DFT results

Cs4AuHCl2 [P2/m], +1.5% uniaxial strain along [010]
functional: DFT (r2SCAN)
remark: without LO-TO splitting
highest optical phonon frequency at Γ: 413 cm⁻¹

tetragonal ZnTaN<sub>2</sub> [P4/mmm]
functional: DFT-PBEsol
remark: without LO-TO splitting
highest optical phonon frequency at Γ: 496 cm⁻¹

tetragonal Pt<sub>2</sub>CoAl<sub>3</sub> [P4/mmm]
functional: DFT (r2SCAN)
remark: without LO-TO splitting
highest optical phonon frequency at Γ: 358 cm⁻¹

rhombohedral Mo<sub>2</sub>Cr<sub>3</sub>Fe [R-3m], 4 GPa
functional: hybrid DFT (HSE06)
remark: without LO-TO splitting
highest optical phonon frequency at Γ: 369 cm⁻¹

TaCo3Zn2 [P4/mmm]
functional: HSEsol
remark: doubtful: the cell isn't fully relaxed; without LO-TO splitting
highest optical phonon frequency at Γ: 285 cm⁻¹

tetragonal Ag<sub>5</sub>Al [P4/mmm], 3 GPa
functional: DFT (r2SCAN)
remark: without LO-TO splitting
highest optical phonon frequency at Γ: 258 cm⁻¹

tetragonal CdHg<sub>2</sub>Zn<sub>2</sub>Se<sub>5</sub> [I-4m2]
functional: DFT (LDA)
remark: without LO-TO splitting
highest optical phonon frequency at Γ: 221 cm⁻¹

tetragonal LaRhP [I4<sub>1</sub>md], -0.8% axial strain in the [110] direction
functional: DFT (r2SCAN)
remark: without LO-TO splitting
highest optical phonon frequency at Γ: 317 cm⁻¹

zincite (ZnO), (10-10) biaxial strain, ε = -3%
functional: DFT-PBEsol
remark: without LO-TO splitting
highest optical phonon frequency at Γ: 538 cm⁻¹
lab value: unstrained ZnO (P63mc): highest zone-centre phonon = 551.7 cm⁻¹ (single crystal, 10 K, inelastic neutron scattering)

trigonal Ga<sub>4</sub>P<sub>2</sub>AsSb [P3m1], +1% axial strain in the [1-100] direction
functional: DFT (r2SCAN)
remark: without LO-TO splitting
highest optical phonon frequency at Γ: 365 cm⁻¹

FeAsTe [P21/c], -3% uniaxial strain along [010], other dimensions held
functional: DFT (r2SCAN)
remark: without LO-TO splitting
highest optical phonon frequency at Γ: 342 cm⁻¹

1T-SnSe<sub>2</sub> [P-3m1], +4.5% axial strain in the [11-20] direction
functional: DFT (LDA)
remark: without LO-TO splitting
highest optical phonon frequency at Γ: 233 cm⁻¹

Ti3NiRh2 [P4/mmm]
functional: hybrid DFT (HSE06)
remark: without LO-TO splitting
highest optical phonon frequency at Γ: 268 cm⁻¹

monoclinic Cd<sub>2</sub>ZnO<sub>3</sub> [Cc], 2.5 GPa
functional: DFT (r2SCAN)
remark: without LO-TO splitting
highest optical phonon frequency at Γ: 536 cm⁻¹

D03-ordered Fe<sub>3</sub>Al, (001) plane strained biaxially by +2%, remaining dimensions unchanged
functional: DFT (r2SCAN)
remark: without LO-TO splitting
highest optical phonon frequency at Γ: 342 cm⁻¹

rhombohedral MgTl<sub>2</sub>S<sub>4</sub> [R-3m]
functional: HSE06+D3(BJ)
remark: without LO-TO splitting
highest optical phonon frequency at Γ: 390 cm⁻¹

orthorhombic La<sub>2</sub>PdPt [Amm2]
functional: PET-OMAD-S (machine-learned potential)
remark: doubtful: it relaxed to a cell whose proportions differ from the given one's by over 8%; without LO-TO splitting
highest optical phonon frequency at Γ: 118 cm⁻¹

tetragonal Ni<sub>3</sub>Sn [I4/mmm]
functional: SOGGA
remark: without LO-TO splitting
highest optical phonon frequency at Γ: 270 cm⁻¹

trigonal CsHgInI<sub>6</sub> [P312]
functional: r2SCAN+D4
remark: without LO-TO splitting
highest optical phonon frequency at Γ: 144 cm⁻¹

Ni2In3 [P-3m1], +1.6% uniaxial strain along [11-20], other dimensions held
functional: DFT (r2SCAN)
remark: without LO-TO splitting
highest optical phonon frequency at Γ: 206 cm⁻¹

CdHgSeTe [R3m]
functional: DFT (r2SCAN)
remark: without LO-TO splitting
highest optical phonon frequency at Γ: 169 cm⁻¹

orthorhombic RbIO<sub>3</sub> [Pmn2<sub>1</sub>], lattice fixed to that of CsIO<sub>3</sub>
functional: DFT (r2SCAN)
remark: without LO-TO splitting
highest optical phonon frequency at Γ: 795 cm⁻¹

ZnInAl [P4/nmm]
functional: PET-OMAD-S (machine-learned potential)
remark: without LO-TO splitting
highest optical phonon frequency at Γ: 279 cm⁻¹

hexagonal Hg<sub>3</sub>S<sub>2</sub>Se [P6<sub>3</sub>mc]
functional: DFT-PBEsol
remark: without LO-TO splitting
highest optical phonon frequency at Γ: 270 cm⁻¹